Calculated properties

Q: What does PBEsol give for Nb4W5 (P-3m1) (remark: without LO-TO splitting)?
A: The highest optical phonon frequency at Γ is 245 cm-1.

Q: What does r2SCAN give for K$_2$GeMoN$_4$ (I-4)?
A: The ΔE$_f$ is -0.47 eV/atom.

Q: What does LC-ωPBE give for tetragonal SrHfO3 (I4/mcm) (+1.5% biaxial strain in the (110) plane, other dimensions held)?
A: The calculated band gap E$_g$ is 11.09 eV.
As measured, unstrained SrHfO3 (cubic perovskite, Pm-3m) has a band gap of 6.1 eV.

Q: What does HSE06 give for MgScTiCSn (Pmmm)?
A: The bulk modulus is 114 GPa.

Q: What does PBEsol give for In$_3$GaN$_2$As$_2$ (Cmm2)?
A: The calculated band gap E$_g$ is 0.00 eV.

Q: What does r2SCAN+D3(BJ) give for 3R-WS$_2$ (R3m) (+1.5% shear deformation between [1-100] and [11-20]) (remark: without LO-TO splitting)?
A: The highest optical phonon frequency at Γ is 438 cm-1.
Experiment gives unstrained WS2 (P63/mmc) a highest zone-centre phonon of 438.3 cm⁻¹ (powder, 300 K, infrared reflectance).

Task: estimate the PBEsol result for Ba2N2Cl (C2/c).
Answer: lowest ω$_{opt}$(Γ) (< 0 if imaginary) 64.20 cm-1

Q: What does SevenNet-l3i5 (machine-learned potential) give for Li6OTe2 (P-3m1)?
A: The volume is 17.2 Å^3/atom.

Q: What does AM05 give for cubic Li$_3$Sb (+1.2% shear deformation between [110] and [001])?
A: The strain-induced change in total energy is 0.370 meV atom⁻¹ and the shearing stress (τ) is 0.587 GPa.

Q: What does HSE06 give for Nb$_2$PtAl$_3$ (P6$_3$/mmc) (keeping the Nb$_2$NiAl$_3$ lattice)?
A: The mean density of states in a window of roughly ±0.4 eV centred on E$_F$ is 0.278 states/eV per atom.

Task: estimate the LDA result for ordered Mg$_{0.5}$Cd$_{0.5}$O (R3m) (4 GPa).
Answer: volume 13.3 Å^3/atom

Task: estimate the HSEsol result for CoSi$_2$ (I4/mcm).
Answer: calculated band gap E$_g$ 0.00 eV

Task: estimate the SCAN result for Ca2MnTeO6 (Fm-3m) (remark: not the ground state).
Answer: largest atomic spin magnetic moment 1.995 Bohr magnetons

Q: What does optB86b-vdW give for SrAgZn$_2$Si$_2$ (P-3m1)?
A: The mean density of states in a window of roughly ±0.2 eV centred on E$_F$ is 0.452 states/eV per atom.

Q: What does LDA give for Rb2AgInCl6 double perovskite (Fm-3m)?
A: The extraordinary minus ordinary refractive index is 0.000.

Q: What does r2SCAN give for LN-type ZnTiO$_3$ (biaxial ε$_∥$ = +3%, (0001) plane)?
A: The unit-cell parameter a is 5.235 Å, the c lattice constant is 13.41 Å, the crystal density is 5.048 g/cm3, the average nearest-neighbor distance ⟨d$_{NN}$⟩ is 1.909 Å, the d$_{min}$(Ti–first shell) is 1.874 Å and the longest Ti bond length in the first coordination shell is 1.874 Å.
As measured, unstrained ZnTiO3 (LiNbO3 type, R3c) has a = 5.095, c = 13.718 Å. As measured, unstrained ZnTiO3 (R-3) has a density of 5.16 g/cm³.

Task: estimate the PBEsol result for Ta$_3$WMo$_2$ (P4/mmm).
Answer: lowest ω$_{opt}$(Γ) (< 0 if imaginary) 70.35 cm-1, phonon-limited basal-plane resistivity at room temperature 4.392 μΩ·cm, c-axis ρ$_e$-ph at room temperature 5.346 μΩ·cm, electron-phonon coupling strength λ 0.253 and electronic mean free path ℓ at room temperature 16.19 nm

Q: What does GAM give for Li4CaAs2 (R-3m) (remark: doubtful)?
A: The average ε$_∞$ is 10.45 and the orientationally averaged refractive index in the long-wavelength limit is 3.233.

Q: What does SG4 give for TiNbSnC (P6$_3$mc)?
A: The ΔE$_f$ is -0.72 eV/atom.

Q: What does LDA give for ordered Zr$_{0.5}$Ti$_{0.5}$N (P-6m2)?
A: The volume is 10.3 Å^3/atom.

Q: What does HSE06 give for ordered Zr$_4$Al$_{0.5}$In$_{0.5}$ (P4/m) (remark: without LO-TO splitting)?
A: The highest optical phonon frequency at Γ is 298 cm-1.

Q: What does RPA@r2SCAN give for H$_8$PNF$_2$ (F-43m) (remark: doubtful: the cell and its end members may not have kept one structure)?
A: The mixing energy relative to H$_4$NF and H$_4$PF in the P-43m structure is 32.78 meV atom⁻¹.

Q: What does SevenNet-l3i5 (machine-learned potential) give for CsKPdICl$_3$ (Pm)?
A: The G$_{Hill}$ is 4.26 GPa, the Young's modulus (Voigt–Reuss–Hill average) is 11.12 GPa, the Γ-point frequency of the computational cell's topmost phonon branch is 314.6 cm-1, the mixing energy relative to CsKPdCl$_4$ and CsKPdI$_4$ in the Pmmm structure is -4.769 meV atom⁻¹, the VRH Poisson's ratio is 0.304 and the aggregate compressional wave velocity V$_P$ is 2.171 km s⁻¹.

Q: What does PBEsol give for Mg$_5$CdTe$_6$ (P31m)?
A: The lowest ω$_{opt}$(Γ) (< 0 if imaginary) is 34.08 cm-1, the average ε$_∞$ is 5.972, the orientationally averaged refractive index in the long-wavelength limit is 2.444 and the extraordinary minus ordinary refractive index is 0.023.